Simulation summary

MS2 run on Ti2CGe (R-3m), neutral C interstitial, 28-atom cell finished: mean density of states in a window of roughly ±0.4 eV centred on E_F = 0.495 states/eV per atom
rVV10 run on silicon monophosphide (R3m) finished: calculated bandgap energy = 0.28 eV [observed: SiP (Cmc21): band gap 1.71 eV]
EAM (force field) run on Cu4Pt4Au (Imm2) finished: Voigt–Reuss–Hill shear modulus = 49.70 GPa, VRH-averaged elastic modulus E = 137.1 GPa, maximum zone-centre vibrational frequency of the computational cell = 211.5 cm⁻¹, E_mix (ref. Pt8Au and Cu8Au, both Immm) = -152.4 meV per atom, Poisson's ratio (Voigt–Reuss–Hill average) = 0.380, longitudinal sound velocity v_l (polycrystalline) = 3.889 km/s
DFT (r2SCAN) run on hexalithium uranate (R-3m), Na-on-Li substitution (Na_Li), Na doping level: 16.7% finished: calculated largest energy gap near the Fermi level = 2.396 eV, calculated ε(lowest unoccupied) − ε(highest occupied) = 2.396 eV
r2SCAN+rVV10 run on Y5Ge3O (P63/mcm) finished: mean density of states in a window of roughly ±0.4 eV centred on E_F = 0.379 states/eV per atom
DFT-PBEsol run on TaNb7As3P5 (C2), neutral P vacancy (site 3 of 3), 32-atom cell, from the pure elements finished: E_form = 4.78 eV
DFT (r2SCAN) run on Ti6CSb2 (P-62m), neutral Sb interstitial (Sb_i), 27-atom simulation cell finished: mean density of states in a window of roughly ±0.4 eV centred on E_F = 0.672 states/eV per atom
DFT-PBEsol run on HfMoZr4N6 (Pm) (remark: doubtful: the average over energy may be far from the value at the Fermi level itself, and can even change the other way) finished: mean density of states in a window of roughly ±0.4 eV centred on E_F = 0.335 states/eV per atom